{"formula": "Rb2SiTe5", "sg": "I4/mcm", "xc": "hybrid DFT (HSE06)", "theoretical band gap [eV]": 1.32}
{"formula": "ordered TaGa0.5Al0.5", "sg": "P63/mmc, No. 194", "case": "spin-unpolarized", "xc": "DFT (r2SCAN)", "density [g/cm³]": 10.64, "cohesive energy [eV/atom]": 5.22, "states at Fermi level [per eV per atom]": 0.464}
{"formula": "K2Sr(SeO4)2", "sg": "R-3m, No. 166", "xc": "r2SCAN+rVV10", "formation energy [eV per atom]": -1.76}
{"formula": "ScRu4Sn3 intermetallic", "sg": "I4/mmm, No. 139", "xc": "DFT (r2SCAN)", "density [g/cm³]": 10.29, "energy above competing phases [meV/atom]": -14, "cohesive energy [eV/atom]": 5.25, "states at Fermi level [per eV per atom]": 0.18}
{"formula": "MgTe", "sg": "F-43m", "xc": "the study of doping limits (r2SCAN+rVV10, against HSE06's band edges)", "n-type doping limit below the conduction-band bottom [eV]": -0.04, "p-type doping limit above the valence-band top [eV]": 0.31, "lower doping limit [eV]": -0.04}
{"formula": "copper aluminum titanium nitride CuAl7Ti8N16", "sg": "P-1, No. 2", "case": "(312) surface plane", "xc": "DFT (PBEsol)", "surface energy [J/m²]": 1.40}
{"formula": "(110)-oriented ordered Ag2Te0.5Se0.5 surface", "sg": "P21, No. 4", "xc": "DFT (r2SCAN)", "remark": "perhaps lowered by a distortion", "surface energy [J/m²]": 0.26}
{"formula": "silver nickel fluoride Ag2NiF4", "sg": "Pbam, No. 55", "xc": "hybrid DFT (HSE06)", "theoretical least direct gap [eV]": 2.86, "theoretical band gap with spin-orbit coupling [eV]": 2.66}
{"formula": "indium gallium arsenide InGa2As3", "sg": "Cc, No. 9", "case": "Zn_{Ga} defect", "xc": "a hydrogen-like model (on r2SCAN+rVV10's band mass)", "remark": "a hydrogen-like estimate", "defect's deepest level, from the nearer band edge [eV]": 0.02, "Zn's acceptor level above the valence-band top [eV]": 0.02}
{"formula": "cubic BaZrO3", "case": "spin-unpolarized", "xc": "DFT (r2SCAN)", "volume [Å³ per atom]": 14.9, "expt.": "BaZrO3 (Pm-3m): volume = 14.73 Å³/atom (diffraction)"}
{"formula": "Ti3CrCo2 intermetallic", "sg": "Cmmm, No. 65", "case": "(010) surface plane, slab: large", "xc": "RPBE", "adsorption energy of H by RPBE [eV]": -0.72, "adsorption energy of OH by RPBE [eV]": -1.52, "adsorption energy of H less that of OH by RPBE [eV]": 0.80}
{"formula": "zinc cobalt iron oxide ZnCoFe4O8", "sg": "F-43m, No. 216", "case": "(100) surface plane", "xc": "r2SCAN+U", "adsorption energy of H2O on a metal or metalloid ion [eV]": -1.26, "adsorption energy of NH3 on a metal or metalloid ion [eV]": -1.31, "adsorption energy of H2O on a metal or metalloid ion less that of NH3 [eV]": 0.05}
{"formula": "EuNiIn5 intermetallic", "sg": "P4/mmm, No. 123", "case": "pH: 7", "xc": "a Pourbaix diagram (r2SCAN, with tabulated energies of ions and oxides)", "driving force to decompose in water at pH 7 and 1.23 V [eV per atom]": 4.37, "share of its atoms other than O and H that dissolve or leave as gas at pH 7 and 1.23 V [%]": 29, "volume of the solids with oxygen that it turns into at pH 7 and 1.23 V, over its own": 2.0}
{"formula": "Ta6W3Mo", "sg": "P21/m", "case": "(010) surface", "xc": "DFT (r2SCAN)", "work function [eV]": 4.81}
{"formula": "ScAu2In", "sg": "Fm-3m", "xc": "r2SCAN+rVV10", "density [g/cm³]": 12.20, "energy above competing phases [meV/atom]": 8, "cohesive energy [eV/atom]": 4.31, "states at Fermi level [per eV per atom]": 0.42}
{"formula": "PdSeO3", "sg": "C2/m, No. 12", "xc": "G0W0 from r2SCAN", "theoretical excess of the least direct gap over the band gap by G0W0, before the exciton [eV]": 0.00}
{"formula": "rock-salt BaO", "xc": "hybrid DFT (HSE06)", "theoretical least direct gap [eV]": 3.30, "density [g/cm³]": 6.02, "energy above competing phases [meV/atom]": -498, "expt.": "smallest direct gap = 3.98 eV (NaCl type, single crystal, 2 K, direct gap at X point), density = 5.992 g/cm³ (cubic, single crystal, 298 K)"}
{"formula": "Sr2SeBr2", "sg": "P-3m1", "xc": "hybrid DFT (HSE06)", "theoretical band gap [eV]": 4.34}
{"formula": "(-111)-oriented FeGa8Si7O28 surface", "sg": "P1, No. 1", "xc": "DFT (r2SCAN)", "remark": "may be polar", "surface energy [J/m²]": 1.13}
{"formula": "calcite-type InBO3", "xc": "r2SCAN+rVV10", "Fröhlich coupling α of the electrons": 1.98, "binding of the electrons' large polaron [meV]": 125.8, "mass of the electrons' large polaron [mₑ]": 0.653, "Fröhlich coupling α of the holes": 4.49, "binding of the holes' large polaron [meV]": 295.3, "static permittivity behind the polarons": 9.5}
{"formula": "AuInI4", "sg": "I-4", "xc": "r2SCAN+rVV10", "bulk modulus [GPa]": 14}
{"formula": "Mg4MnTe4Se", "sg": "I-4, No. 82", "xc": "r2SCAN+rVV10", "density [g/cm³]": 3.92, "energy above competing phases [meV/atom]": 21, "cohesive energy [eV/atom]": 3.35}
{"formula": "Zr6MnBi2", "sg": "P-62m", "xc": "DFT (r2SCAN)", "formation energy [eV per atom]": -0.34}
{"formula": "Sc7In3N2", "sg": "Cmmm", "xc": "DFT (r2SCAN)", "formation energy [eV per atom]": -1.12}